Within r2SCAN+D4, Bi4Te5S (Cm) is found to have a static permittivity of 84.8.

LiV2O5 (Pmn2_1) was studied in r2SCAN+U, with HSE06's ε∞, where its static permittivity equals 11.7.

Sr2BeSi2O7 (P-421m) was studied in r2SCAN, where its static permittivity equals 7.5.

ordered Cd0.5Zn0.5Te (I-42d) was studied in r2SCAN+rVV10, where its static permittivity equals 10.5.

Within r2SCANh, Na2WO4 (Fd-3m) is found to have a static permittivity of 5.6. In experiments on it, the static permittivity is 5.6 (powder, microwave dielectric measurement at 13.1 GHz).

Ba2CuO3 (Immm) was studied in r2SCAN+rVV10, with HSE06's ε∞, where its static permittivity equals 14.8.

potassium ditungstate (P2_1/c) was studied in r2SCANh, where its static permittivity equals 16.2.

Within r2SCAN, cubic spinel germanium nitride is found to have a static permittivity of 14.8. Measurements on Ge3N4 (phase not stated) find a static permittivity of 6.5 (film).

Within HSE06, Ga2SiTe (I-42d) is found to have a static permittivity of 14.1.

Within r2SCANh, Lu2Pt2O7 (Fd-3m) is found to have a static permittivity of 13.9.

Within HSE06, ordered Mg0.5Cd0.5O (Pmc2_1) is found to have a static permittivity of 7.4.

Within HSEsol, Ca2PdH4 (I4/mmm) is found to have a static permittivity of 16.1.